Calculated properties

Within PBE, GeW (P213, no. 198) is found to have a volume per atom of 15.7 Å³ per atom. Measurements on CaSi2 (P-3m1) find a volume of 22.25 Å³/atom (diffraction). EuGe2-type CaSi2 (P-3m1) was studied in PET-OMat-S (machine-learned potential), where its volume per atom equals 21.4 Å³ per atom. Ba2O6ScTa (P4/mmm, no. 123) was studied in LDA, where its volume per atom equals 13.4 Å³ per atom. ZnCu2O3 (Pmmn) was studied in PBE, where its volume per atom equals 10.8 Å³ per atom. Measurements on AlN (P63mc) find a volume of 10.43 Å³/atom (diffraction). Within PBE, zinc-blende aluminum nitride is found to have a volume per atom of 10.7 Å³ per atom. HfSnW2O10 (Cm) was studied in PBE, where its volume per atom equals 13.9 Å³ per atom. When NiAs (P63/mmc) is measured, the volume is 14.07 Å³/atom (diffraction). nickeline (NiAs) (P63/mmc) was studied in PET-OMAD-S (machine-learned potential), where its volume per atom equals 14.0 Å³ per atom. Within SCAN, As3Ga4P (P-43m, no. 215) is found to have a volume per atom of 22.1 Å³ per atom.